## rock-salt GaP (space group Fm-3m, cubic)
PBE+D4 results
density of states within about 0.2 eV of the Fermi level: 0.526 states/eV per atom
mean Fermi velocity: 8.351 10⁵ m/s
shear modulus (Hill average): 38.26 GPa
Young's modulus (Hill average): 101.6 GPa
energy relative to the zinc blende structure: 340.6 meV/atom
Poisson's ratio (Hill average): 0.328
experimental value: GaP (F-43m): shear modulus 55.3 GPa (isotropic average of measured elastic constants), Young's modulus 140 GPa, Poisson's ratio 0.31 (single crystal)

## InAlO3 (space group R3c)
r²SCAN results
elastic constant C13: 93.63 GPa
elastic constant C33: 269.8 GPa
elastic constant C44: 98.47 GPa
Poisson's ratio (Hill average): 0.261
longitudinal speed of sound in a polycrystal: 7.355 km/s
transverse speed of sound in a polycrystal: 4.181 km/s